We ran HSE06 on rhombohedral Cs4Na4Tl4BiSb3 (space group R3m) and found that its theoretical band gap is 0.66 eV.

When tetragonal Li8Cu (space group I4/mmm) is calculated with AM05, the theoretical band gap is 0.00 eV.

Experiment gives InN (F-43m) a highest zone-centre phonon of 457 cm⁻¹ (film, Raman scattering). When rock-salt indium nitride (space group Fm-3m) is calculated with LDA (remark: without LO-TO splitting), the highest zone-center phonon is 287 cm-1.

When rhombohedral PtPd2Ge4 (space group R-3m) is calculated with r2SCAN+rVV10, the density of states within about 0.2 eV of the Fermi level is 0.334 states/eV per atom.

When tetragonal AgPd2Zn (space group P4/mmm) (started as P4/mmm) is calculated with PBEsol (remark: doubtful: differences from other cells or methods may come from unequal k-meshes, smearings or other settings), the shear modulus (Hill average) is 50.73 GPa and the Young's modulus (Hill average) is 137.6 GPa.

Measurements on unstrained Si (Fd-3m) find a smallest direct gap of 3.29 eV (single crystal, 300 K, low-field Schottky-barrier electroreflectance). Measurements on unstrained Si (phase not stated) find a hole mass of 0.16 m_e (smallest effective mass). When hexagonal diamond Si (space group P63/mmc) (+0.75% shear strain between [11-20] and [0001]) is calculated with sX-LDA, the theoretical smallest direct gap is 1.274 eV and the hole mass (harmonic mean over directions) is 0.252 m_e.

When monoclinic C4O2Se4 (space group P2_1/c) (+0.75% biaxial strain in the (010) plane) is calculated with r2SCAN+D3(BJ), the electron effective mass is 2.29 m_e.

We ran r2SCAN on rhombohedral V3Ta4 (space group R-3) and found that its density is 12.90 g/cm³, its mean distance to the nearest neighbour is 2.712 Å, its lattice constant a is 11.92 Å, its lattice constant c is 5.504 Å and its mean distance from the Ta site to its 8 nearest neighbours is 2.762 Å.

Experiment gives unstrained BaAgBi (P63/mmc) a = 4.949, c = 9.132 Å (powder XRD). When hexagonal BaAgBi (space group P6_3/mmc) (-1.5% biaxial strain in the (11-20) plane) is calculated with PBEsol, the lattice constant a is 4.878 Å, the lattice constant c is 8.985 Å, the density is 8.047 g/cm³, the mean distance to the nearest neighbour is 3.068 Å, the shortest distance from Ba to its first shell of neighbours is 3.570 Å and the longest distance from Ba to its first shell of neighbours is 3.639 Å.

We ran GFN1-xTB (tight binding) on Rh (space group Fm-3m) (+2% biaxial strain in the (110) plane) and found that its energy relative to the unstrained cell is 12.78 meV/atom and its mean in-plane stress, positive in tension is 5.983 GPa.

We ran r2SCAN on rhombohedral BaLaNO (space group R3m) and found that its electron effective mass is 0.65 m_e.

We ran MACE-MPA-0 (machine-learned potential) on orthorhombic LiZn2ScO4 (space group Ama2) and found that its transverse speed of sound in a polycrystal is 3.152 km/s and its elastic Debye temperature is 453.8 K.

When Mn5Si3 (space group P63/mcm) (+0.5% biaxial strain in the (0001) plane) is calculated with PBEsol, the energy relative to the unstrained cell is 0.658 meV/atom and the mean in-plane stress, positive in tension is 2.676 GPa.

When hexagonal ScMo2B6 (space group P6/mmm) is calculated with HSE12, the bulk modulus is 292 GPa.

We ran HLE17 on H5NCl2 (space group Imm2) (remark: doubtful) and found that its hole mass (harmonic mean over directions) is 5.294 m_e.

When cubic PuGa (space group Pm-3m) is calculated with LDA, the volume is 20.5 Å³/atom.